Computed values

PBEsol run on C54 titanium digermanide(311) surface (space group Fddd) finished: surface formation energy = 1.5 J m-2
r²SCAN run on Sr3P2O (space group P4/mbm) finished: mean atomic volume = 23 A^3/atom
the study of a defect (r2SCAN+rVV10, against HSE06's band edges) run on Be2SiS2Br4 (space group Ibam), Al on Si's site finished: ΔEf of the defect at midgap under optimal growth conditions for its formation = 0.79 eV
py-sc-fermi, on r2SCAN's energies with HSE06's band edges run on kyawthuite (bismuth antimonate), put: donor, on: anion, density: saturated, kelvin: 300, level: hse06-edges finished: log₁₀ of the 300 K free-electron density in electrons per cubic centimeter = 9.0, log₁₀ of the number of donor atoms incorporated in the lattice per cubic centimeter = 16.8, E_CBM − EF (T = 300 K) = 0.63 eV
HSE06 run on La₂Bi₃Ga₃O₁₂ (space group P6₃) finished: magnetic moment per atom = 0.0 μB per atom
r²SCAN run on ScNi₂ (space group Fd3̄m) finished: mean atomic volume = 13 A^3/atom; vs measured: volume 13.72 Å³/atom (diffraction)
derived from HSE06, and from the study of a defect (r2SCAN+rVV10, against HSE06's band edges, with one trapped carrier's self-interaction removed) run on Mg₂BeTe₃ (space group Cmc2₁), Li dopant on a Mg site (Li_Mg) finished: impurity acceptor level depth, measured from the closest band edge = 0.50 eV
r2SCAN+rVV10 run on CaPb2O2Br2 (space group Pnma) finished: bulk modulus B0 = 32 GPa
an optimally tuned hybrid with spin-orbit coupling run on Sr₆Cd₂As₂S₅ (space group R3̄m) finished: calculated bandgap = 1.9 eV
RPA, on RPBE's structures run on PtCd(101) surface (space group P4/mmm), sites: 2 finished: ΔE_ads of CO at the RPA level = -1.28 eV
r2SCAN+rVV10 run on CsTaAs₂ (space group C2/c) finished: bulk modulus B0 = 16 GPa
r²SCAN run on Gd₂CrMo₂O₁₂ (space group Pba2) finished: formation energy = -2.6 eV per atom
PBEsol run on Hf₂TiTa₂OsAu₂ (space group Pmma) finished: magnetic moment per atom = 0.0 μB per atom
r²SCAN run on Cd₁₄SnSe₁₆ (space group Cm) finished: mean atomic volume = 29 A^3/atom
PBEsol run on Sc₅Zr₂WN₈ (space group C2/m) finished: calculated density = 6.62 g/cm^3, formation energy with respect to competing phases = 25 meV/atom, DOS at EF = 0.26 per eV per atom
r2SCAN+U+rVV10 run on CoHPO₃·H₂O (space group P1) finished: G = 7 GPa, Young's modulus E = 20 GPa